r²SCAN gives rhombohedral InAlO₃ in R32 (remark: doubtful: it includes the strain energy of another functional's geometry) a formation energy of -2.52 eV per atom.
rev-vdW-DF2 predicts that WMo3S8 in Imm2 has a volume of 17.9 Å³ per atom.
PBE gives rock-salt AgCl a static dielectric constant of 15.2. As measured, AgCl (Fm-3m) has a static permittivity of 12.3 (at 2 MHz).
PBEsol predicts that orthorhombic Ba₂TiSnO₆ in Amm2 (+1.6% [100] uniaxial strain) has an electron effective mass of 0.37 electron masses.
PBEsol predicts that LaYHf2O7 in Imma has a computed smallest direct gap of 3.707 eV.
PBEsol gives monoclinic YTaCl₈ in P2 (remark: doubtful: it includes the strain energy of another functional's geometry) a formation energy of -1.85 eV per atom.
PBEsol+U gives cubic Ba₂TiMnO₆ in Fm3̄m (remark: not the ground state) a computed band gap of 0.61 eV.
SevenNet-l3i5 (machine-learned potential) predicts that K4PbI6 in Pbam (+3% uniaxial strain along [001], other dimensions held) has an energy relative to the unstrained cell of 2.480 meV/atom and a uniaxial stress, positive in tension of 0.588 GPa.
vdW-DF-cx predicts that tetragonal TaVSe₅ in I4mm (P = 1 GPa) has a magnetic moment of 0.03 μB per atom.
PBE gives Cu2CdSnO4 in P-3m1 (+1.6% biaxial strain in the (11-20) plane) (remark: doubtful: the average over energy may be far from the value at the Fermi level itself, and can even change the other way) a density of states within about 0.2 eV of the Fermi level of 0.626 states/eV per atom.
PBE predicts that monoclinic NiAl₂In in P2/m (remark: doubtful) has a density of states within about 0.2 eV of the Fermi level of 0.288 states/eV per atom.
r²SCAN gives monoclinic NaLiGa₈ in C2/m a density of states within about 0.2 eV of the Fermi level of 0.186 states/eV per atom.
PBE predicts that triclinic Nb₄O₅S₅ in P1̄ (remark: doubtful) has a density of states within about 0.4 eV of the Fermi level of 0.258 states/eV per atom.
PBE gives orthorhombic Sn₂GeSiO₈ in Cmm2 (-1.2% isotropic strain within the (010) plane) a computed band gap of 1.56 eV.
PBEsol gives InAlSb2 in P3m1 an elastic constant C33 of 97.64 GPa, an elastic constant C44 of 19.26 GPa, a Poisson's ratio (Hill average) of 0.284, a Vickers hardness (empirical estimate) of 3.632 GPa, a longitudinal speed of sound in a polycrystal of 3.987 km/s and a transverse speed of sound in a polycrystal of 2.188 km/s.
MACE-MPA-0 (machine-learned potential) predicts that monoclinic ZrNb₃ in P2/m has a volume of 19.4 Å³ per atom.
PBE predicts that trigonal In₂Ga₃AlN₆ in P3m1 (-0.8% isotropic strain within the (112̄0) plane) has a volume of 12.8 Å³ per atom.
PBE predicts that monoclinic CsLiH₄SO₅ in Cm (+3% isotropic strain within the (001) plane) has a lowest optical phonon at the zone centre (negative if imaginary) of 39.54 cm⁻¹, a mean electronic relative permittivity of 2.387 and a long-wavelength refractive index (mean over directions) of 1.545.
PBE predicts that paraelectric LiNbO₃ in R3̄c (P = 20 GPa) has a computed smallest direct gap of 2.819 eV. When LiNbO3 (R3c) at ambient pressure is measured, the smallest direct gap is 4.12 eV (optical absorption).
r²SCAN predicts that trigonal MgCd₃S₂Se₂ in P3m1 has an elastic constant C13 of 39.22 GPa, an elastic constant C33 of 90.19 GPa, an elastic constant C44 of 14.06 GPa, a Poisson's ratio (Hill average) of 0.363, a longitudinal speed of sound in a polycrystal of 4.097 km/s and a transverse speed of sound in a polycrystal of 1.899 km/s.
PET-OMat-S (machine-learned potential) predicts that KScSn2O6 in Pmm2 (-0.75% biaxial strain in the (010) plane) has a volume of 13.9 Å³ per atom.
PBE predicts that orthorhombic Cd₃SeTe₂ in Imm2 (+2.25% isotropic strain within the (001) plane) has a hole mass (harmonic mean over directions) of 0.103 m_e, an energy relative to the unstrained cell of 4.157 meV/atom and a mean in-plane stress, positive in tension of 0.851 GPa.
PBEsol gives monoclinic W₄FeNiB₄ in C2/m a formation energy of -0.50 eV per atom.
PET-OMat-S (machine-learned potential) gives rock-salt ZrB in Fm-3m a bulk modulus of 161 GPa.
PBEsol gives rhombohedral TaNbCo₄ in R3̄m (spin-polarized, FM) a magnetic moment of 0.14 μB per atom.
PBE predicts that orthorhombic Mg₂AuIn in Pmm2 has a formation energy of -0.25 eV per atom.
PBE+U predicts that orthorhombic RbNa₂MnO₃ in Pnma has a magnetic moment of 0.57 μB per atom.
PBEsol gives Y2Sc5GaN8 in P4/mmm (+1% biaxial strain in the (001) plane) a strain normal to the (001) plane of -0.576 %.
r²SCAN predicts that tetragonal PbCaSn₂O₆ in P4/mmm (P = 8 GPa) has a computed smallest direct gap of 4.038 eV.
PBEsol predicts that rhombohedral BiFeO₃ (-2.25% isotropic strain within the (0001) plane) has a computed smallest direct gap of 0.976 eV.
AM05 gives NiSi2 in Fm-3m a density of states within about 0.2 eV of the Fermi level of 0.296 states/eV per atom and a mean Fermi velocity of 6.552 10⁵ m/s.
PBEsol predicts that monoclinic ScCu₃In₂O₆ in C2/m (+1.5% [010] uniaxial strain) has an energy relative to the unstrained cell of 1.259 meV/atom and a uniaxial stress, positive in tension of 2.104 GPa.